Computed values

| crystal | symmetry | system | theory | bulk modulus [GPa] | measured |
|---|---|---|---|---|---|
| NiAs-type IrSb | - | - | PBEsol | 181 | - |
| titanium vanadium carbide (TiV2C3) | P-3m1, #164 | - | r2SCAN | 302 | - |
| strontium indium germanide (Sr3In2Ge) | Cmcm, #63 | - | r2SCAN | 33 | - |
| CuAlGeS4 | I-4, #82 | - | r2SCAN+D4 | 53 | - |
| potassium lithium aluminum arsenide (K2LiAlAs2) | Ibam, #72 | - | r2SCAN+rVV10 | 30 | - |
| Mg2Cd5In5 intermetallic | C2/m, #12 | - | r2SCAN | 49 | - |
| magnesium orthogermanate (Mg2GeO4) | Fd-3m, #227 | spin-restricted | r2SCAN | 177 | Mg2GeO4 (spinel, Fd-3m): bulk modulus 179 GPa (single crystal, 298 K, adiabatic) |
| TaNb2Al | Cmmm | - | r2SCAN | 166 | - |
| barium lanthanum platinum oxide (BaLa2PtO5) | P4/mbm, #127 | - | r2SCAN | 125 | - |
| LaTmO3 | Pnma | - | r2SCAN | 156 | - |
| NaPt5Be4 | P4/mmm | - | r2SCAN | 157 | - |
| monoclinic zinc diarsenide | - | - | r2SCAN | 60 | bulk modulus 56 GPa |
| copper manganese titanium sulfide (Cu2Mn3TiS8) | R-3m, #166 | - | r2SCAN | 88 | - |
| Hf5Bi4 intermetallic | P63/mcm, #193 | - | r2SCAN | 101 | - |
| lanthanum magnesium molybdenum oxide (La4MgMo2O12) | P-1, #2 | - | r2SCAN+U | 145 | - |
| copper gallium telluride (CuGa5Te8) | P-42m, #111 | - | r2SCAN+rVV10 | 39 | - |
| MgFeGe2O6 | C2/c | - | r2SCAN+U | 121 | - |
| CuGa3As2Te2 | P-4m2 | - | r2SCAN+rVV10 | 66 | - |
| spinel magnesium ferrite | - | - | r2SCAN | 173 | bulk modulus 170.5 GPa (spinel, 300 K, powder XRD equation of state) |
| Rh2Pt7 | P-31m | - | r2SCAN+rVV10 | 266 | - |
| tungsten gallium carbide (W2GaC) | P63/mmc, #194 | - | r2SCAN | 226 | - |
| ordered Hg0.5Cd0.5Se0.5S0.5 | R3m, #160 | - | r2SCAN+rVV10 | 58 | - |
| iron rhodium germanide (Fe5Rh4Ge) | C2/m, #12 | - | r2SCAN | 202 | - |
| Pb2BiTe2Se2 | C2/m, #12 | - | r2SCAN+rVV10 | 36 | - |